Computed values

According to HISS, a (100)-cut slab of ordered Hf₀.₅Ti₀.₅C (film thickness ~10 Å, {110}-oriented with respect to the parent cubic axes, Cr in place of the outermost Ti) has a near-Fermi-level density of states (DOS, window half-width ≈ 0.2 eV) of 0.100 states/eV per atom, a spin polarisation in the vicinity of the Fermi level of 49.87 % and a highest spin magnetic moment among all atomic sites of 2.594 μB.

At the DFT-HSE06 level, Hᵢ× in Ti₂Ta₂CoAl₇ in Imm2 (24-atom host supercell, chemical potentials taken from the elemental phases) (remark: doubtful: it includes the strain energy of another functional's geometry) shows a formation enthalpy of 0.36 eV.

According to r2SCAN+D3(BJ), V_Pt× (site 1 of 3) in TiPt₃SSe₇ in Cm (24 atoms/cell) has a calculated E_gap (HOMO-LUMO) of 0.000 eV.

According to DFT-PBEsol, VMo₄Si₁₀ in I4/mmm has a near-Fermi-level density of states (DOS, window half-width ≈ 0.4 eV) of 0.212 states/eV per atom, a G_VRH of 179.1 GPa, a Hill Young's modulus E_H of 419.5 GPa, a single-crystal elastic constant C11 of 373.2 GPa, a single-crystal elastic constant C12 of 144.5 GPa and a single-crystal elastic constant C13 of 95.13 GPa.

According to optB88-vdW, the (11-20) surface of Co4Pt2Cu in R-3m (3.9 Å film) has a workfunction of 4.70 eV.

At the DFT-r2SCAN level, ScVO₄ in C2/c shows an a-axis lattice constant of 6.874 Å, a cell parameter along the b axis of 10.63 Å and a cell parameter along the c axis of 4.862 Å.

According to HSEsol, a Cs₅H₄Br(110) slab in C2/m (13.0 Å thick film) has a calculated minimum direct band gap of 2.947 eV.

At the DFT-r2SCAN level, BaSr₂Ag₃O₆ in C2/m shows a near-Fermi-level density of states (DOS, window half-width ≈ 0.4 eV) of 0.153 states/eV per atom.

According to DFT-PBEsol, a RbHgBr₃(001) slab in C2/m (15.3 Å thick film) has a calculated minimum direct band gap of 2.323 eV.

According to DFT-HSE06, Na2TiF6 in P-31m has a calculated E_g of 7.19 eV.

At the DFT-r2SCAN level, a Sr₂HgAsSb(100) slab in Cmc2₁ (9.2 Å thick film) shows a surface energy σ of 0.63 J/m^2.

At the MACE-MPA-0 (machine-learned potential) level, Ti_Zr in Zr₂Zn₃Al₃ in Pmmm (1 out of 8) shows a substitution energy of 0.45 eV.

According to DFT-HSE06, Al2PSb in Fdd2 (remark: doubtful) has an electron effective mass of 0.32 m0.

At the optB88-vdW level, La₂YSb₂ in P4/mbm shows a near-Fermi-level density of states (DOS, window half-width ≈ 0.4 eV) of 0.943 states/eV per atom.

At the SOGGA level, Na substituting for Ru in RuO2 in P42/mnm (1 in 8) shows a near-Fermi-level density of states (DOS, window half-width ≈ 0.4 eV) of 0.558 states/eV per atom.

According to rVV10, TeSe₂ in R3̄m has an atomic volume of 29.0 Å³ per atom.

According to DFT-PBEsol, the (110) surface of Y3PdZn2 in P4/mmm (9.9 Å film) has a workfunction of 3.37 eV.

According to r2SCAN+rVV10, CdSnAt4 in P21/m has an electron effective mass of 0.27 m0.

At the DFT-PBEsol level, IrPTe in P2₁/c shows a lowest ω_opt(Γ) (< 0 if imaginary) of 99.72 cm-1.

According to r2SCAN+SOC, V_P× in La₆SnP₂Se₃ in P1̄ (36 atoms/cell) has a near-Fermi-level density of states (DOS, window half-width ≈ 0.4 eV) of 0.425 states/eV per atom.

At the DFT-r2SCAN level, NaAgN2O4 in Fdd2 shows an a-axis lattice constant of 7.413 Å, a cell parameter along the b axis of 11.02 Å, a cell parameter along the c axis of 10.59 Å, a density of 3.422 g cm⁻³, a mean nearest-neighbour distance of 1.522 Å and a smallest interatomic separation of 1.261 Å. Experimentally, NaAgN2O4 (Fdd2) has a = 7.913, b = 10.857, c = 10.721 Å (diffraction, on the paper's own axes) and a density of 3.26 g/cm³ (II, 298 K).

At the DFT-r2SCAN level, SrPbCrReO₆ in F4̄3m (remark: doubtful: it includes the strain energy of another functional's geometry) shows an E_mix (ref. Sr₂CrReO₆ and Pb₂CrReO₆, both Fm3̄m) of -1.287 meV atom⁻¹.

At the DFT-PBEsol level, BaSbGaS₄ in P2₁/m shows a calculated width of the largest electronic gap close to E_F of 1.927 eV and a calculated E_gap (HOMO-LUMO) of 1.927 eV.

According to BEEF-vdW, an ordered Ga₀.₇₅Al₀.₂₅As₀.₅Sb₀.₅(010) slab in Cm (10.5 Å thick film) has an E_vac − E_VBM of 4.98 eV.

According to DFT-HSE06, the (010) surface of HfZrVN3 in Imm2 (6.7 Å film) has a near-Fermi-level density of states (DOS, window half-width ≈ 0.2 eV) of 0.111 states/eV per atom, a spin polarisation in the vicinity of the Fermi level of -60.40 % and a highest spin magnetic moment among all atomic sites of 2.150 μB.

At the r2SCAN+D3(BJ) level, HfVSnS₆ in Cm shows a formation energy from the elements of -1.12 eV/atom.

At the PET-OMAD-S (machine-learned potential) level, Hf₂Mo₃Si₄ in P2₁/c shows a bulk modulus B of 185 GPa.

At the DFT-HSE06 level, a (001)-cut slab of Y₂O₃ (thickness ≈ 13 Å) shows a calculated E_g of 3.46 eV.

According to DFT-r2SCAN, Ca₂AlBiO₆ in P2₁/c has an electron effective mass of 0.69 m0.

At the DFT-PBEsol level, Pd_Sb× in Ti₈PdSi₂Sb₄ in C2 (30 atoms/cell) (remark: doubtful: it relaxed to a cell whose proportions differ from the given one's by over 8%) shows a near-Fermi-level density of states (DOS, window half-width ≈ 0.4 eV) of 0.991 states/eV per atom.

At the r2SCAN+SOC level, a neutral Ti vacancy (site 2 of 2) in Zr4Ti3N7 in P-1 (28-atom cell) shows a near-Fermi-level density of states (DOS, window half-width ≈ 0.4 eV) of 0.308 states/eV per atom.

According to r2SCAN+D3(BJ), Cs₂CuAgO₂ in Fmmm (remark: doubtful) has a hole effective mass (harmonic mean over directions) of 3.225 m0.